{"formula": "orthorhombic MgS2TeZn2", "sg": "Imm2, orthorhombic", "xc": "HSE06", "volume [Å³ per atom]": 23.8}
{"formula": "tetragonal Cl2OPd2", "sg": "I4_1/amd, tetragonal", "xc": "MACE-MPA-0 (machine-learned potential)", "volume [Å³ per atom]": 22.1}
{"formula": "Fe5PtPdNi3", "sg": "Amm2", "xc": "PBEsol", "volume [Å³ per atom]": 11.8}
{"formula": "NaSnBr3", "sg": "Cmc21", "xc": "r²SCAN+rVV10", "volume [Å³ per atom]": 31.6}
{"formula": "orthorhombic AsGa6In2PSb6", "sg": "Imm2, orthorhombic", "xc": "r2SCAN", "volume [Å³ per atom]": 28.4}
{"formula": "W3Cr2", "sg": "P4/mmm", "xc": "r2SCAN", "volume [Å³ per atom]": 14.1}
{"formula": "trigonal KNb3O9Rb2", "sg": "P3m1, trigonal", "xc": "AM05", "volume [Å³ per atom]": 13.3}
{"formula": "trigonal Al2Ge2La", "sg": "P-3m1, trigonal", "xc": "PET-OMat-S (machine-learned potential)", "volume [Å³ per atom]": 22.8, "measured": "volume 22.43 Å³/atom (diffraction)"}
{"formula": "monoclinic C7GeSiSn", "sg": "Cm, monoclinic", "xc": "GFN1-xTB (tight binding)", "volume [Å³ per atom]": 9.3}
{"formula": "tetragonal Ge2Ru2Y", "sg": "I4/mmm, tetragonal", "xc": "PET-OMat-S (machine-learned potential)", "volume [Å³ per atom]": 17.9, "measured": "volume 17.56 Å³/atom (diffraction)"}
{"formula": "rhombohedral Nb3Pd2Ta3", "sg": "R32, rhombohedral", "xc": "MACE-MPA-0 (machine-learned potential)", "volume [Å³ per atom]": 17.3}
{"formula": "monoclinic Si4Ta3Ti2", "sg": "P2_1/c, monoclinic", "xc": "MACE-MPA-0 (machine-learned potential)", "volume [Å³ per atom]": 15.8}
{"formula": "tetragonal Pb4S5Sn", "sg": "I4/m, tetragonal", "xc": "r2SCAN", "volume [Å³ per atom]": 26.2}
{"formula": "trigonal MgO2Zn", "sg": "P3m1, trigonal", "xc": "r2SCAN", "volume [Å³ per atom]": 11.8}
{"formula": "orthorhombic Al2As3Ga2P", "sg": "Pmm2, orthorhombic", "xc": "r²SCAN+D3(BJ)", "volume [Å³ per atom]": 22.0}
{"formula": "cubic CrFe2Ga", "sg": "F-43m, cubic", "xc": "PBEsol", "remark": "doubtful", "volume [Å³ per atom]": 11.6, "measured": "CrFe2Ga (Fm-3m): volume 12.35 Å³/atom (diffraction)"}
{"formula": "orthorhombic AlAu6Ga2Sr3Zn3", "sg": "F222, orthorhombic", "xc": "r2SCAN", "volume [Å³ per atom]": 21.5}
{"formula": "cubic CuH2Rb", "sg": "Fd-3m, cubic", "xc": "LDA", "volume [Å³ per atom]": 13.5}
{"formula": "tetragonal GaMg4Sn5", "sg": "P4/mmm, tetragonal", "xc": "PET-MAD-S 1.6 (machine-learned potential)", "volume [Å³ per atom]": 23.2}
{"formula": "monoclinic Ag3Bi2CuO6", "sg": "Pc, monoclinic", "xc": "SevenNet-0 (machine-learned potential)", "volume [Å³ per atom]": 15.5}
{"formula": "orthorhombic Br3Cs4Cu", "sg": "Cmmm, orthorhombic", "xc": "MS1", "volume [Å³ per atom]": 51.3}
{"formula": "L12 Co3Cr", "xc": "r²SCAN+rVV10", "volume [Å³ per atom]": 10.7}
{"formula": "monoclinic FeMnNiPd", "sg": "C2/m, monoclinic", "xc": "PET-OMat-S (machine-learned potential)", "volume [Å³ per atom]": 12.4}
{"formula": "orthorhombic CuGe4La2NiRu2", "sg": "C222, orthorhombic", "xc": "HSE06", "volume [Å³ per atom]": 18.2}
{"formula": "triclinic BrCl3I4Zr4", "sg": "P1, triclinic", "xc": "HSE06+D3(BJ)", "volume [Å³ per atom]": 26.8}
{"formula": "tetragonal FeGeHf", "sg": "P4/nmm, tetragonal", "xc": "PBEsol", "volume [Å³ per atom]": 15.3}
{"formula": "orthorhombic Al5Fe6Mn", "sg": "Cmmm, orthorhombic", "xc": "r2SCAN", "remark": "doubtful: it relaxed to a cell whose proportions differ from the given one's by over 8%", "volume [Å³ per atom]": 12.7}
{"formula": "orthorhombic MgO8Sn5Zn2", "sg": "Pmm2, orthorhombic", "xc": "rVV10", "volume [Å³ per atom]": 17.4}
{"formula": "monoclinic Cd2MgS2Se", "sg": "Cm, monoclinic", "xc": "HSE06", "volume [Å³ per atom]": 25.7}
{"formula": "tetragonal HfIr4TiZn2", "sg": "I-4m2, tetragonal", "xc": "PBEsol", "volume [Å³ per atom]": 14.6}
{"formula": "orthorhombic In3Zr5", "sg": "Fmmm, orthorhombic", "xc": "PBEsol", "volume [Å³ per atom]": 21.5}
{"formula": "orthorhombic C3Ca2", "sg": "Pnnm, orthorhombic", "xc": "HSE06", "volume [Å³ per atom]": 17.2}